Simulation summary

Crystal & Space group & System & Method & Theoretical E$_{gap}$ [eV] & experiment \\
\hline
AuCu$_4$Sn & F$\bar{4}$3m & - & MVS & 0.00 & - \\
ZnGeN$_2$ & I$\bar{4}$2d & - & PBE0 & 3.67 & ZnGeN2 (Pna21): band gap 3.3 eV (approximate value) \\
ordered Mg$_{0.75}$Zn$_{0.25}$O & C2/m & +0.75% isotropic strain within the (100) plane & HSEsol & 4.95 & - \\
KNO$_3$-III & - & - & DFT-PBEsol & 3.03 & - \\
Sr$_2$Cu$_2$HfSe$_5$ & C2/m & - & DFT (r2SCAN) & 0.28 & - \\
Cd$_4$Pd$_2$GaAl & P$\bar{6}$m2 & lattice parameters set to Mg$_4$Pd$_2$GaAl values & AM05 & 0.00 & - \\
Sc$_4$Y$_3$N$_7$ & R3m & - & GW (G0W0 from r²SCAN) & 0.54 & - \\
irarsite (IrAsS) & P2$_1$3 & - & PBE0-1/3 & 3.89 & - \\
ordered Ga$_{0.5}$Al$_{0.5}$N & R3m & +1% isotropic strain within the (0001) plane & hybrid DFT (HSE06) & 3.92 & - \\
Al$_2$NP & Cm & under uniaxial strain of -3% in the [100] direction & sX-LDA & 0.54 & - \\
TiTa$_4$ & R$\bar{3}$m & (0001) biaxial strain, ε$_∥$ = -3.6%, ε$_⊥$ = 0 & DFT-PBEsol & 0.00 & - \\
Sr2LiO2Br & R-3m & - & hybrid DFT (HSE06) & 4.37 & - \\
RuB & P$\bar{6}$m2 & -1% isotropic strain within the (10$\bar{1}$0) plane & WC & 0.00 & - \\
HfS & P63/mmc & on the lattice of TiS & hybrid DFT (HSE06) & 0.00 & - \\
ScLa$_2$ & C2/c & - & DFT-PBEsol & 0.00 & - \\
BiCuOS & P4/nmm & - & evGW@r²SCAN & 1.02 & band gap 1.1 eV (tetragonal ZrCuSiAs type, powder, 300 K, UV-Vis diffuse reflectance) \\